Computed values

NaTl2InBr4 (space group P2/m) / PET-MAD-S 1.6 (machine-learned potential) / frequency of the lowest Γ-point optical mode (negative values denote imaginary frequencies) 22.96 cm-1
hexagonal LuHAt₂ (space group #194) / r²SCAN+D3(BJ) / CBM effective mass 0.53 m_e
cubic Rb₄H₃I (space group #221) / LDA (remark: doubtful: the cell and its end members may not have kept one structure) / E_mix (ref. RbI and RbH, both Fm3̄m) 135.6 meV per atom
orthorhombic ordered Ga₀.₇₅Al₀.₂₅P₀.₂₅Sb₀.₇₅ (space group #38), on the lattice of Ga3AlPAs3 / PBEsol (remark: without LO-TO splitting) / top zone-centre optical mode 435 cm-1
FeCo3Ni2Zn2N2 (space group Fmmm) / PBEsol / total magnetic moment per atom 0.4 μB per atom
TiO2-II (space group Pbcn), +2.4% uniaxial strain along [010], other dimensions held / PBEsol+U / total energy per atom referenced to zero strain 5.620 meV per atom / tension-positive uniaxial stress 7.550 GPa
monoclinic Cu₄Sc₃YSi₄ (space group #12) / PET-OMat-S (machine-learned potential) / polycrystalline shear modulus in the Voigt-Reuss-Hill approximation 65.16 GPa / Young's modulus (Voigt–Reuss–Hill average) 160.6 GPa / highest Γ-point phonon frequency of the simulation cell 359.1 cm-1 / Poisson's ratio from the Hill-averaged bulk and shear moduli 0.233 / polycrystalline longitudinal sound velocity 6.164 km s⁻¹ / polycrystalline shear wave velocity 3.639 km s⁻¹
cubic GaCa₃N (space group #221) / PBEsol / enthalpy of formation -0.7 eV atom⁻¹
Au2AgNiIn2 (space group P-4m2) / PET-OMat-S (machine-learned potential) / enthalpy of formation 0.0 eV atom⁻¹
monoclinic ordered Mg₀.₂₅Hg₀.₂₅Zn₀.₅Te₀.₂₅Se₀.₇₅ (space group #8) / r2SCAN / theoretical band gap Eg 1.3 eV
cubic PbF₂ (space group #225) / PBEsol0 / cell volume per atom 17 Å³/atom; vs measured: volume 17.38 Å³/atom (diffraction)
monoclinic InAl₅Y₆O₁₈ (space group #8) / r2SCAN (remark: doubtful) / orientationally averaged effective hole mass (harmonic average) 1.774 m_e
tetragonal Cu₃CoTi₄ (space group #99) / LDA / cell volume per atom 13 Å³/atom
trigonal ordered CaAuP₀.₅Sb₀.₅ (space group #156), at 1 GPa / HSE06 / frequency of the lowest Γ-point optical mode (negative values denote imaginary frequencies) 49.68 cm-1
tetragonal CrNb₂ (space group #140) / WC / D(E) averaged from about 0.2 eV below to about 0.2 eV above EF 1.314 states/eV per atom
monoclinic Sn₃O₂I₂ (space group #12) / rVV10 / frequency of the lowest Γ-point optical mode (negative values denote imaginary frequencies) -145.8 cm-1
rhombohedral AsScSeTe₂ (space group #166) / r²SCAN+rVV10 / cell volume per atom 27 Å³/atom
orthorhombic Rh₂MgCaO₂ (space group #69) / HSE06 / theoretical band gap Eg 0.0 eV
monoclinic Au₂AgTeSe₃Cl (space group #8) / PBEsol / cell volume per atom 25 Å³/atom
tetragonal ZnCuBaAs₂ (space group #119) / WC / D(E) averaged from about 0.2 eV below to about 0.2 eV above EF 0.403 states/eV per atom
La2YScO8 (space group Cm) / PBEsol / enthalpy of formation -2.9 eV atom⁻¹
tetragonal Ga₂Ru₂LaC (space group #123) / LDA / D(E) averaged from about 0.2 eV below to about 0.2 eV above EF 0.563 states/eV per atom
tetragonal Al₂ZrGe (space group #139) / r2SCAN / in-plane ρλ product 16.04 10⁻¹⁶ Ω m² / ρλ product along [001] 11.61 10⁻¹⁶ Ω m²
tetragonal CuRhZrSi₂ (space group #119) / r2SCAN / ρph(300 K) in the ab plane 31.66 μΩ·cm / c-axis ρe-ph at 300 K 23.95 μΩ·cm / electron-phonon interaction constant lambda 0.379 / 300 K electron mean free path 5.913 nm